First-principles data

When monoclinic scandium sulfide Sc2S3 (space group C2/m, #12) (uniaxial [010] strain of -0.75%) is calculated with WC, the V/N is 20.6 Å3/atom.

We ran PET-MAD-S 1.6 (machine-learned potential) on orthorhombic lead selenide Pb3Se4 (space group Pbam, #55) and found that its V/N is 30.6 Å3/atom.

We ran EAM (force field) on hexagonal PtPd intermetallic (space group P-6m2, #187) and found that its V/N is 14.9 Å3/atom.

Experiment gives TiNiSi (Pnma) a volume of 13.19 Å³/atom (diffraction). We ran PET-OMAD-S (machine-learned potential) on E-phase TiNiSi and found that its V/N is 12.8 Å3/atom.

When Y3ScO (space group Pm-3m) is calculated with SevenNet-l3i5 (machine-learned potential), the V/N is 22.3 Å3/atom.

We ran DFT-PBEsol on tetragonal Ti8Mo2CoNi intermetallic (space group I4/mmm, #139) and found that its V/N is 14.8 Å3/atom.

When tetragonal Cl2 F2 In1 Rb1 (space group P4/mmm, #123) is calculated with PET-MAD-S 1.6 (machine-learned potential), the V/N is 24.2 Å3/atom.

When VCr2 (space group Fd-3m) is calculated with HSEsol, the V/N is 11.8 Å3/atom.